First-principles data

1. VHf2NbO8 (Cmm2): r²SCAN volume 11.8 Å³/atom
2. Zr4Co2NiZn (R-3m): SevenNet-l3i5 (machine-learned potential) (remark: without LO-TO splitting) highest zone-center phonon 168 cm-1
3. CrCoCu2O4 (P-3m1), spins parallel: LDA+U largest spin moment on one atom 2.481 μB
4. LaNa2BiS4 (P-1): GGA-PBEsol electron effective mass 0.90 m_e
5. C14H8S6 (P21/c): DD-RSH-CAM calculated band gap 2.60 eV
6. MnCa2O4 (I4/mmm), on the lattice of Ca2TaO4: r²SCAN density of states within about 0.2 eV of the Fermi level 0.216 states/eV per atom, spin polarisation near the Fermi level -4.76 %, largest spin moment on one atom 2.692 μB [measured: unstrained MnCa2O4 (tetragonal, I4/mmm): ordered moment = 2 μB (for Mn, 4.2 K)]
7. SnY2 (P4/nmm): GGA-PBEsol shear modulus (Hill average) 37.61 GPa, Young's modulus (Hill average) 93.71 GPa, elastic constant C11 92.40 GPa, elastic constant C12 45.20 GPa, elastic constant C13 34.85 GPa, elastic constant C33 145.1 GPa
8. AlRu5Ti4 (P4/mmm): r²SCAN (remark: doubtful: it includes the strain energy of another functional's geometry) formation energy -0.86 eV/atom
9. ordered CsCaAs0.5Sb0.5 (P4mm), on the lattice of Cs2Sr2AsSb: SCAN+rVV10 calculated band gap 1.65 eV
10. AuRbCs4O2S (P4/mmm): SevenNet-0 (machine-learned potential) formation energy -1.00 eV/atom
11. Mg2RuH6 (Fm-3m), at 12 GPa: LDA electron effective mass 0.66 m_e
12. Ti4TaC5 (I4/m): LDA density of states within about 0.2 eV of the Fermi level 0.233 states/eV per atom
13. AgLi2F3 (P-3m1): LDA volume 9.4 Å³/atom
14. CuLaF4 (P4/mmm): PET-MAD-S 1.6 (machine-learned potential) (remark: without LO-TO splitting) highest zone-center phonon 385 cm-1
15. GaMnPd2 (Fm-3m), at 20 GPa: r²SCAN magnetic moment 1.07 μB/atom
16. AsSe2 (P-3m1): GGA-PBEsol density of states within about 0.2 eV of the Fermi level 0.660 states/eV per atom
17. ZrTe2 (R-3m): r2SCAN+D3(BJ) mean Fermi velocity 4.303 10⁵ m/s
18. InAg2Ni2Pd (P3m1): SevenNet-l3i5 (machine-learned potential) lowest optical phonon at the zone centre (negative if imaginary) 66.97 cm⁻¹
19. AlTa2C MAX phase, at 5 GPa: GGA-PBEsol density of states within about 0.2 eV of the Fermi level 0.330 states/eV per atom
20. Pd4TiSc3 (I4/mmm): GGA-PBEsol volume 16.9 Å³/atom
21. Zr2Hf2CN3 (P3m1): MACE-MPA-0 (machine-learned potential) formation energy -1.51 eV/atom
22. Ca2HfTiO6 (I4/m), at 1.5 GPa: PBE0 calculated band gap 5.37 eV
23. FeAs (I41md): r2SCAN+rVV10 formation energy 0.10 eV/atom [measured: FeAs (westerveldite, Pnma): formation enthalpy = -43.51 kJ/mol (298.15 K)]
24. ThSnTe3 (P21/m): DD-RSH-CAM calculated band gap 0.96 eV
25. CdCoFe14 (Cmmm), +1.2% biaxial strain in the (001) plane: GGA-PBEsol volume 11.6 Å³/atom
26. fcc Rh, +1% biaxial strain in the (110) plane: HISS calculated band gap 0.00 eV [measured: unstrained Rh (Fm-3m): band gap = 0 eV (a metal, no gap)]
27. MoRh2Ga (I4/mmm): GGA-PBEsol formation energy -0.33 eV/atom
28. As2S3 (P21/m): GGA-PBEsol bulk modulus 25 GPa [measured: As2S3 (amorphous): bulk modulus = 13 GPa]
29. AlVTi (I4mm), on the lattice of CoVAl: GGA-PBEsol magnetic moment 0.07 μB/atom
30. WYN3 (C2/c), at 2.5 GPa: HSE volume 14.6 Å³/atom
31. PtPd4Co2Mn (Fmm2): MACE-MPA-0 (machine-learned potential) (remark: without LO-TO splitting) highest zone-center phonon 212 cm-1
32. Ti8Ru3Ag (P4/mmm): r²SCAN density 7.003 g/cm³, mean distance to the nearest neighbour 2.689 Å, lattice constant a 3.055 Å, lattice constant c 20.18 Å, mean distance from the Ru site to its 8 nearest neighbours 2.640 Å